First-principles data

orthorhombic BiInS2Se (No. 62) | r2SCAN | calculated energy gap 1.6 eV
trigonal In3Pt2 (No. 164) | the RPA on formation and cohesion (on r²SCAN's orbitals) | RPA cohesive energy 4.28 eV per atom
(100)-oriented tetragonal GaTe2Tl surface (No. 140) | r²SCAN+rVV10 | specific surface energy 0.3 J/m^2
LiBi2Cl7 (P-1) | HSE06, with r²SCAN's spin-orbit correction | calculated band gap E_g in the photovoltaic cell 3.30 eV
orthorhombic C4La2Ru (No. 72) | r2SCAN | formation energy from the elements -0.3 eV per atom
tetragonal Ag2BGaSe4 (No. 82) | G0W0 with spin-orbit coupling | calculated energy gap 2.0 eV
rhombohedral Al2CS (No. 166) | G0W0@HSE06 | lowest direct HSE06+G0W0 bandgap 4.78 eV | difference between the lowest direct and fundamental band gaps (E_dir − E_g) from G₀W₀ on top of HSE06 0.67 eV
Sc5CS4 (C2/m) | r2SCAN | modulus of rigidity 76 GPa | elastic modulus 184 GPa
wurtzite TeZn (No. 186) | derived from the RPA on a second structure type (on r²SCAN's orbitals) | absolute RPA energy difference from the rock-salt structure 328 meV/atom
Ti6Fe7Al16 (Fm-3m), (111) surface | r2SCAN | specific surface energy 1.9 J/m^2
trigonal ordered Mg0.5Zn0.5O (No. 156) | r2SCAN | compression modulus 137 GPa
cubic ordered Mg0.75Zn0.25S (No. 215) | r2SCAN | compression modulus 64 GPa
ZnBe3Te4 (P-43m) | r²SCAN+rVV10 | formation energy from the elements -0.5 eV per atom
orthorhombic I2Sr (No. 62) | r2SCAN | compression modulus 16 GPa
YFe2Si2 (I4/mmm), (001) surface | r2SCAN | specific surface energy 2.0 J/m^2
Ag2CdSiS4 (Pc) | r2SCAN | modulus of rigidity 16 GPa | elastic modulus 44 GPa
orthorhombic BaGa2Se2Te2 (No. 66) | r²SCAN+rVV10 | modulus of rigidity 17 GPa | elastic modulus 42 GPa
tetragonal Co4TaTi5 (No. 123) | r2SCAN | calculated density 7.68 g/cm^3 | decomposition energy ΔE_d (compound minus competing phases) 17 meV/atom | crystal binding energy relative to isolated atoms 5.34 eV per atom | DOS at E_F 0.68 per eV per atom
rock salt MgS | r²SCAN+rVV10 | formation energy from the elements -1.7 eV per atom; vs measured: formation enthalpy = -347 kJ/mol (298 K)
cubic BeSe4Zn3 (No. 215) | r²SCAN+rVV10 | formation energy from the elements -0.8 eV per atom
cubic Co7Ti (No. 225) | PBEsol | compression modulus 216 GPa
trigonal ordered WTe0.5Se1.5 (No. 156) | HSE06 | calculated E_g^dir 1.47 eV | calculated band gap with SOC 1.18 eV
(103)-oriented tetragonal CuGa4Mn5 surface (No. 123) | r2SCAN | specific surface energy 1.3 J/m^2
V2RuB2 (P4/mbm), (221) surface | r2SCAN | specific surface energy 3.2 J/m^2
Lu5Si3 (P63/mcm) | r2SCAN | calculated density 8.90 g/cm^3 | decomposition energy ΔE_d (compound minus competing phases) -69 meV/atom | crystal binding energy relative to isolated atoms 5.20 eV per atom | DOS at E_F 0.46 per eV per atom; vs measured: density = 8.884 g/cm³ (X-ray)
orthorhombic OPb | r²SCAN+rVV10 | modulus of rigidity 15 GPa | elastic modulus 38 GPa
α-Zr (P63/mmc) | r2SCAN | volume 24 Å3/atom; vs measured: volume = 23.28 Å³/atom (diffraction)
(0001)-oriented rhombohedral C2Nb2Ti surface (No. 166) | r2SCAN | specific surface energy 2.7 J/m^2
orthorhombic CaGa2Ni (No. 63) | r2SCAN | volume 18 Å3/atom; vs measured: volume = 18.29 Å³/atom (293 K, diffraction)
rhombohedral Ag2O6TeZr (No. 148) | r2SCAN | volume 12 Å3/atom
(11-1)-oriented monoclinic AlCaN3Si surface (No. 9) | r2SCAN (remark: may be polar) | specific surface energy 2.2 J/m^2
(01-12)-oriented trigonal Bi2O3 surface (No. 164) | r2SCAN (remark: perhaps lowered by a distortion) | specific surface energy 0.2 J/m^2